Calculated properties

LDA run on PtCoO2 (R-3m, #166) finished: density of states N(E) averaged over approximately E_F ± 0.2 eV = 0.215 states/eV per atom, Fermi velocity averaged over the Fermi surface = 5.225 10⁵ m/s
r²SCAN+rVV10 run on WNb2 (P-3m1, #164), vanadium-for-W substitution, +1% equibiaxial strain in (0001) ∥ cubic {111}, replacing 1 in every 9 finished: density of states N(E) averaged over approximately E_F ± 0.4 eV = 0.913 states/eV per atom
PBE run on TiAl4(001) surface (Immm, #71), 21.1 Å thick film finished: surface energy σ = 1.30 J m⁻²
PBEsol run on Hf2ZrW3N6 (P3, #143) finished: formation enthalpy = -1.09 eV per atom
LDA run on zinc-blende SnGe(110) surface, H-terminated 10.8 Å slab finished: electron affinity = 3.59 eV
PBE run on ferrosoferric oxide (Fe3O4) (F-43m, #216) finished: density of states N(E) averaged over approximately E_F ± 0.4 eV = 0.637 states/eV per atom, spin polarization near E_F = -48.92 %, largest local magnetic moment (spin contribution) = 3.932 μB [measured: Fe3O4 (Fd-3m): ordered moment = 3.7 μB (powder, for Fe, 298 K, B (octahedral) site, room temperature uncertain)]
PBEsol run on Sc2Pt3Si2 (Pbam, #55) finished: volume per atom = 15.8 Å3/atom [measured: volume = 15.87 Å³/atom (298 K, diffraction)]
HSE03 run on GeSiN2O (Cm), (010) surface, 6.0 Å film finished: VBM depth below vacuum = 7.36 eV
r²SCANh run on Pb2SnI6 (P-3m1, #164) finished: calculated max. energy gap near E_F = 2.702 eV, calculated electronic gap between occupied and empty levels = 2.702 eV
PBEsol run on MnCo3PtNi3 (P-4m2, #115) finished: density of states N(E) averaged over approximately E_F ± 0.4 eV = 1.320 states/eV per atom, spin polarization near E_F = -28.38 %, largest local magnetic moment (spin contribution) = 2.693 μB
HSE06@PBE run on SrCaOsH6(110) surface (F-43m, #216), 7.8 Å thick film finished: electron affinity = 1.94 eV
PBE+D3(BJ) run on Ga2CO (P3m1, #156) (remark: doubtful: it includes the strain energy of another functional's geometry) finished: formation enthalpy = -0.46 eV per atom